Computed values

r2SCAN predicts that filled skutterudite BaFe$_4$Sb$_{12}$ has a mean atomic volume of 23 Å³/atom.
r2SCAN predicts that AgCuBeGeS4 (space group I-4) has a mean atomic volume of 18 Å³/atom.
r2SCAN gives tetragonal BaTa$_{10}$S$_4$ (space group P4/mmm, #123) a mean atomic volume of 19 Å³/atom.
HSE06 gives CdZnO2 (space group Pmc21) a mean atomic volume of 14 Å³/atom.
r2SCAN predicts that triclinic Ba$_{18}$Y$_{11}$Mo$_6$SbO$_{54}$ (space group P$\bar{1}$, #2) has a mean atomic volume of 15 Å³/atom.
r2SCAN gives orthorhombic HfIrSi (space group Pnma, #62) a mean atomic volume of 16 Å³/atom.
r2SCAN gives triclinic GdZn$_{15}$GaGe$_{15}$As$_{24}$P$_8$ (space group P1, #1) a mean atomic volume of 22 Å³/atom.
r2SCAN gives wurtzite boron monoarsenide (space group P6$_3$mc, #186) a mean atomic volume of 14 Å³/atom. Experimentally, BAs (F-43m) has a volume of 13.63 Å³/atom (diffraction).